Computed values

L10 iron platinum
functional: rev-vdW-DF2
cell length a: 2.738 angstrom
length of lattice vector c: 3.652 angstrom
measured: a = 2.72, c = 3.72 Å (tetragonal, primitive tetragonal cell, X-ray powder diffraction)

NaBrO3 (P213)
functional: r2SCAN+D3
ε_s: 6
measured: static permittivity = 5.7 (298 K, constant stress, at 1 kHz)

cerussite (lead(II) carbonate)
functional: HSE06 hybrid DFT
average volume per atom: 14 A^3/atom
measured: volume = 13.54 Å³/atom (diffraction)

sodium metaborate (NaBO₂) (#167)
functional: HSE06 hybrid DFT
cell length a: 11.883 angstrom
length of lattice vector c: 6.495 angstrom
measured: a = 11.925, c = 6.439 Å (X-ray diffraction)